{"formula": "CdGeAs2", "sg": "Ama2", "xc": "hybrid DFT (HSE06)", "DOS near EF (about ±0.4 eV) [states/eV per atom]": 0.103}
{"formula": "monoclinic AgCu₄Ni₃", "sg": "#10", "xc": "PET-OMat-S (machine-learned potential)", "mean atomic volume [A^3/atom]": 12.1}
{"formula": "monoclinic BeCuGaSe₃", "sg": "#9", "xc": "DFT (r2SCAN)", "mean atomic volume [A^3/atom]": 20.2}
{"formula": "monoclinic Cl₄InOW", "sg": "#12", "case": "in the unit cell of WInOBr₄", "xc": "r2SCAN+rVV10", "remark": "doubtful: the average over energy may be far from the value at the Fermi level itself, and can even change the other way", "DOS near EF (about ±0.2 eV) [states/eV per atom]": 0.843}
{"formula": "trigonal F₆GeLiRb", "sg": "#149", "case": "(112̄0) biaxial strain, ε∥ = +3%, ε⊥ = 0", "xc": "PBEsol+D3", "strain energy [meV atom⁻¹]": 5.918, "average in-plane stress (tensile positive) [GPa]": 1.928}
{"formula": "rhombohedral GaInO₄Zn", "sg": "#160", "case": "(112̄0) biaxial strain, ε∥ = +3%, ε⊥ = 0", "xc": "hybrid DFT (HSE06)", "computed minimum direct band gap [eV]": 2.594, "lab value": "unstrained GaInO4Zn (R-3m): band gap = 3.5 eV (single crystal)"}
{"formula": "C8H10N14O4", "sg": "P-1", "case": "+2% biaxial strain in the (001) plane", "xc": "HSE06+D3", "computed band gap [eV]": 3.21}
{"formula": "monoclinic AlNbO₄", "case": "applied [100]–[010] shear of +4.5%", "xc": "DFT (r2SCAN)", "remark": "doubtful", "electron effective mass [m0]": 1.38}
{"formula": "rhombohedral Cl₆InTi", "sg": "#148", "xc": "DFT (LDA)", "E_form [eV atom⁻¹]": -1.57}
{"formula": "tetragonal AgAl₅CuPt", "sg": "#99", "case": "-1.5% uniaxial deformation along [001]", "xc": "DFT-PBEsol", "mean atomic volume [A^3/atom]": 14.9}
{"formula": "Ba2PbS3", "sg": "P-3m1", "case": "on the lattice of Ba2CaS3", "xc": "DFT-PBEsol", "C33 [GPa]": 84.78, "C44 [GPa]": 45.75, "isotropic Poisson ratio (VRH)": 0.301, "longitudinal acoustic velocity (polycrystalline average) [km/s]": 4.168, "shear sound speed (polycrystalline) [km/s]": 2.223, "Debye temperature ΘD from the average sound velocity [K]": 242.3}
{"formula": "LuInC3N6", "sg": "R3", "xc": "DFT-PBEsol", "electron effective mass [m0]": 0.78}
{"formula": "tetragonal Ag₅MgSr", "sg": "#119", "case": "+1% equibiaxial strain in (001)", "xc": "DFT (r2SCAN)", "DOS near EF (about ±0.2 eV) [states/eV per atom]": 0.363, "strain energy [meV atom⁻¹]": 1.575, "average in-plane stress (tensile positive) [GPa]": 1.231}
{"formula": "cubic GeNSc₃", "sg": "#221", "case": "at 3 gigapascals", "xc": "N12", "computed band gap [eV]": 0.00}
{"formula": "orthorhombic HfLa₂Pt₄Sc₂Zr", "sg": "#21", "xc": "OFR2", "mean atomic volume [A^3/atom]": 22.5}
{"formula": "4H hexagonal Ag", "case": "-1% uniaxial deformation along [112̄0]", "xc": "DFT-PBEsol", "computed band gap [eV]": 0.00, "lab value": "unstrained Ag (phase not stated): band gap = 0 eV (a metal, no gap)"}
{"formula": "trigonal Cu₂S₂Sr", "sg": "#164", "xc": "MS0", "mean atomic volume [A^3/atom]": 18.5}
{"formula": "tetragonal Cu₂Rb₂S₄Ti", "sg": "#132", "xc": "DFT (r2SCAN)", "electron effective mass [m0]": 0.93}
{"formula": "chalcopyrite MgP₂Si", "case": "+1% axial strain along [100] at fixed cross-section", "xc": "hybrid DFT (HSE06)", "computed minimum direct band gap [eV]": 2.006, "hole eff. mass (directional harmonic avg.) [m0]": 0.354, "median ħω of optical transitions [eV]": 5.596, "strain energy [meV atom⁻¹]": 0.814, "uniaxial stress (tension positive) [GPa]": 1.303, "lab value": "unstrained MgP2Si (I-42d): band gap = 2.2 eV"}
{"formula": "Ta3In2Te6", "sg": "R32", "xc": "DFT (r2SCAN)", "remark": "without LO-TO splitting", "top zone-centre optical mode [cm^-1]": 203}
{"formula": "tetragonal Ag₄AlSc₅", "sg": "#123", "case": "+1.5% equibiaxial strain in (100)", "xc": "DFT (r2SCAN)", "computed band gap [eV]": 0.00}
{"formula": "Mg2ZrTiPt4Bi4", "sg": "I-4", "xc": "DFT-PBEsol", "mean atomic volume [A^3/atom]": 22.0}
{"formula": "tetragonal AgF₄Li₃Sr₄Te₄", "sg": "#121", "case": "-3% axial strain along [110] at fixed cross-section", "xc": "DFT (r2SCAN)", "electron effective mass [m0]": 0.37}
{"formula": "Ba3Ag2P4", "sg": "C2/m", "xc": "optPBE-vdW", "remark": "doubtful", "DOS near EF (about ±0.2 eV) [states/eV per atom]": 0.344}
{"formula": "tetragonal K₂O₄U", "sg": "#139", "xc": "rVV10+U", "hole eff. mass (directional harmonic avg.) [m0]": 6.449}
{"formula": "CsAuBr2I", "sg": "I4/mmm", "xc": "GAM", "remark": "without LO-TO splitting", "top zone-centre optical mode [cm^-1]": 194}
{"formula": "triclinic AsIn₅P₂SnTe", "sg": "#1", "xc": "DFT (r2SCAN)", "E_form [eV atom⁻¹]": -0.29}
{"formula": "tetragonal FeGaRh₂", "sg": "#123", "xc": "DFT-PBEsol", "E_form [eV atom⁻¹]": -0.37}
{"formula": "FeB-type BTi", "case": "+1.5% uniaxial deformation along [100]", "xc": "AM05", "DOS near EF (about ±0.2 eV) [states/eV per atom]": 0.507}
{"formula": "tetragonal CaCuFeGe₂", "sg": "#119", "case": "-2.4% equibiaxial strain in (001)", "xc": "DFT (r2SCAN)", "remark": "not the ground state", "total magnetic moment per atom [Bohr magnetons per atom]": 0.57}
{"formula": "rhombohedral Au₃Pt₂", "sg": "#166", "case": "at 8 gigapascals", "xc": "PET-MAD-S 1.6 (machine-learned potential)", "mean atomic volume [A^3/atom]": 15.9}
{"formula": "trigonal AgCl₃Mg", "sg": "#162", "xc": "PET-OMAD-S (machine-learned potential)", "bulk elastic modulus [GPa]": 22}